Simulation summary

r²SCAN gives Mo3WOs2Te8 (P1, no. 1) an effective mass of electrons of 0.75 m₀.
r²SCAN predicts that a neutral native Se interstitial in Cr2GaSe4 (Fd-3m, no. 227) (28-atom supercell, elemental reference states) (remark: doubtful: it includes the strain energy of another functional's geometry) has a formation enthalpy of 2.8 eV.
LDA predicts that the (110) surface plane of IrRhNi2Al4 (P4/mmm, no. 123) (8.3 Å thin film) has a work function Φ of 4.9 eV.
PBEsol predicts that Ho2Fe6BC3 (P-6m2) (remark: doubtful: the run may have ended in a false, metastable or unconverged electronic or spin state) has a ΔE_f of -0.3 eV atom⁻¹.
PBEsol predicts that La4YCu5 (P4/mmm, no. 123) has a bulk modulus of 63 GPa.
HISS gives PtPdV6SiGe3 (Pm) a calculated band gap of 0.0 eV.
r²SCAN predicts that Si on the Ge site (site 1 of 3) in Rh5Ge7 (I4mm, no. 107) (1-in-21 replacement) has an electronic density of states near the Fermi level (within about 0.4 eV) of 0.394 states/eV per atom.
PBEsol gives Ag on the Rh site in RhZn2Ga (P4/mmm, no. 123) (1-in-8 replacement) an electronic density of states near the Fermi level (within about 0.4 eV) of 0.339 states/eV per atom.
HSE06 predicts that a (010) thin film of Ta3Mo2Rh (~13 Å thick ({110} of the parent cubic lattice)) has a calculated band gap of 0.0 eV.
N12 gives the (001) surface plane of SrNiGe2 (Cmcm, no. 63) (4.2 Å thin film) (remark: doubtful: it includes the strain energy of another functional's geometry) a surface formation energy of 0.9 J m-2.
r²SCAN+rVV10 gives the (11-20) surface of SrNiSi2 (R3m) (9.7 Å film) a surface formation energy of 1.1 J m-2.
r²SCAN0 gives a neutral missing W atom (site 3 of 4) in W4STe7 (Pm, no. 6) (24-atom host supercell) (remark: doubtful) a calculated maximum bandgap in the neighbourhood of the Fermi energy of 1.001 eV and a calculated energy gap between occupied and unoccupied states of 1.001 eV.
r²SCAN predicts that ZnSc2Ni (P4/mmm) has a lattice parameter along the a axis of 3.212 Å, a unit-cell edge length c of 6.633 Å, a density of 5.194 g/cc, a ⟨d_NN⟩ of 2.777 Å and a Zn–neighbour distance averaged over the 12 closest atoms of 2.995 Å.
r²SCAN predicts that CaPtAl4 (P21/m, no. 11) has a lattice parameter along the a axis of 4.195 Å, a lattice parameter b of 6.809 Å and a unit-cell edge length c of 8.140 Å.
HSE06+D3(BJ) gives As substituting for S (site 2 of 8) in ZrTi2SnS8 (P3m1) (1 in 24) a calculated energy gap between occupied and unoccupied states of 0.000 eV.
PBEsol gives Ti5Pt (Cmmm, no. 65) a ΔE_f of -0.4 eV atom⁻¹.
HSE06 gives Sc on the Cd site in NaCl-type cadmium sulfide (1-in-16 replacement) (remark: doubtful) a total magnetic moment per cell of 0.000 μB and a maximum local spin moment of 0.000 μB.
r²SCAN+D3(BJ) predicts that Pb on the Ta site in 1T-tantalum disulfide (P-3m1, no. 164) (5.56% Pb doping) has a lattice parameter along the a axis of 3.417 Å, a unit-cell edge length c of 5.880 Å, a mean distance between the dopant and its 6 nearest neighbours of 2.657 Å and a relative variation of the volume per atom of 2.435 %.
rev-vdW-DF2 predicts that a nanosheet of LiCdI3 (C2/m, no. 12) (layer count 2) has an ionization energy of 6.4 eV.
HSE06 predicts that the neutral H interstitial in MgZnGa6 (P4/mmm, no. 123) (32-atom host supercell) has an electronic density of states near the Fermi level (within about 0.4 eV) of 0.306 states/eV per atom.
rev-vdW-DF2 gives a neutral Se-on-Pd antisite in PdBiSe (P3m1) (27-atom cell, from the pure elements) (remark: doubtful: it includes the strain energy of another functional's geometry) a formation enthalpy of 0.5 eV.
MACE-MPA-0 (machine-learned potential) gives Ti2Ru3Ni2Al3 (C2/m, no. 12) a ΔE_f of -0.7 eV atom⁻¹.
r²SCAN gives stannite Cu2HgSnSe4 an average volume per atom of 25 A^3/atom. Measurements on it find a volume of 24.25 Å³/atom (diffraction).
r²SCAN+SOC predicts that the (0001) surface plane of Ag6Al (R-3, no. 148) (4.7 Å thin film) has a work function Φ of 4.4 eV.